DFT results

Within DFT-r2SCAN, Au8InPd2Sn (space group P-1) is found to have a cell volume per atom of 17.8 A^3/atom.
Within DFT-r2SCAN, thiogallate-type cadmium aluminum selenide (biaxial ε_∥ = +1.6%, (001) plane) is found to have a cell volume per atom of 26.4 A^3/atom. In the lab, unstrained CdAl2Se4 (I-4) shows a volume of 25.20 Å³/atom (diffraction).
FeGaO4 (space group I4_1md) (+1.6% biaxial (001) strain at constant perpendicular cell length) was studied in PBEsol+DMFT, where its largest lasting magnetic moment of any d shell in the paramagnetic regime equals 2.885 μB and its largest unscreened (instantaneous) d-shell local moment equals 3.148 μB.
cadmium metavanadate (space group Amm2) (with the lattice vectors of ZnV2O6) was studied in DFT-HSE06, where its computed direct gap E_g,dir equals 3.423 eV.
Within DFT-PBEsol, BaNiO8S2 (space group R-3) (with the lattice vectors of BaNiSe2O8) is found to have a magnetic moment per atom of 0.17 μ_B/atom.
Nb3Ta7 (space group C2/m) was studied in DFT-r2SCAN, where its cell volume per atom equals 18.1 A^3/atom.
Cu2Pb4VZr (space group P4mm) was studied in DFT-r2SCAN, where its magnetic moment per atom equals 0.33 μ_B/atom.
zinc-blende mercury(II) oxide was studied in MACE-MPA-0 (machine-learned potential), where its cell volume per atom equals 18.7 A^3/atom. Experimentally, HgO (Imm2) has a volume of 16.13 Å³/atom (diffraction).